[HSE06@PBE] Ba2PbHf3O9 (space group P4/mmm): calculated direct band gap = 4.787 eV
[GFN1-xTB (tight binding)] SnSi5 (space group P31m) (remark: without LO-TO splitting): highest phonon wavenumber at q = 0 (without LO–TO splitting) = 481 cm⁻¹
[PBE] Ba2IrO4 (space group I4/mmm): volume = 16 A^3/atom
[LDA] CsCl-type PdLi (space group Pm-3m): volume = 12 A^3/atom; vs lab value: volume = 13.31 Å³/atom (diffraction)
[revPBE] cuprous sulfide (space group Pn-3m): volume = 21 A^3/atom; vs lab value: Cu2S (P43212): volume = 15.02 Å³/atom (diffraction)
[SevenNet-0 (machine-learned potential)] ZrGeO4 (space group P4/nbm): volume = 11 A^3/atom; vs lab value: ZrGeO4 (I41/a): volume = 10.41 Å³/atom (diffraction)
[PBE] MgScAlO4 (space group R3m), +1.6% uniaxial strain along [11-20]: strain energy = 1.724 meV per atom, uniaxial stress (+ tensile, − compressive) = 2.746 GPa
[PBE] cobalt metal (space group I-43m): density = 8.821 g/cm3, nearest-neighbor distance averaged over all atoms = 2.312 angstrom, a = 8.633 angstrom, average distance from the Co site to the atoms in its nearest-neighbour shell = 2.556 angstrom; vs lab value: Co (α, hexagonal, P63/mmc): density = 8.9 g/cm³